Calculated properties

Compound; Space group; Case; Theory; Computed lowest direct bandgap [eV]; experimental value
TaNO; I41md; -1.5% equibiaxial strain in (001); TASK; 2.900; unstrained TaNO (C2/m): smallest direct gap = 2.59 eV (powder, optical)